{"formula": "YAl2Ge2", "sg": "P-3m1", "xc": "DFT (r2SCAN)", "a [Å]": 4.223, "unit cell dimension c [Å]": 6.666, "measured": "a = 4.205, c = 6.699 Å (diffraction)"}
{"formula": "Ru₂Ti(001)", "sg": "I4₁/amd", "case": "11.7 Å thick film", "xc": "DFT (PBEsol)", "E_vac − E_F [eV]": 4.7}
{"formula": "ordered TiSi₀.₅Ge₀.₅(100)", "sg": "C2/m", "case": "8.7 Å thick film", "xc": "DFT (r2SCAN)", "remark": "doubtful: it includes the strain energy of another functional's geometry", "surface energy σ [J/m^2]": 1.0}
{"formula": "GeO₈SiSn₂", "sg": "P1", "xc": "DFT (PBEsol)", "formation energy from the elements [eV per atom]": -1.8}
{"formula": "AlAs₅Ga₇Sb₃", "sg": "Pm", "xc": "DFT (r2SCAN)", "remark": "doubtful: it includes the strain energy of another functional's geometry", "formation energy from the elements [eV per atom]": -0.4}
{"formula": "Al₂NP(112̄0)", "sg": "R3m", "case": "5.2 Å thick film", "xc": "DFT (PBE)", "surface energy σ [J/m^2]": 0.8}
{"formula": "alpha-quartz GeO₂(0001)", "case": "9.6 Å thick film", "xc": "HSE06@PBE", "theoretical electronic band gap [eV]": 5.1, "measured": "bulk GeO2 (hexagonal, quartz type, P3121): band gap 6.6 eV"}
{"formula": "Cd₄HgTe₈Zn₃", "sg": "C2", "xc": "DFT (PBEsol)", "crystal density [g cm⁻³]": 6.103, "mean NN distance [Å]": 2.687, "a [Å]": 8.977, "cell length b [Å]": 12.61, "unit cell dimension c [Å]": 8.976, "conventional unit-cell parameter β [deg]": 90.01}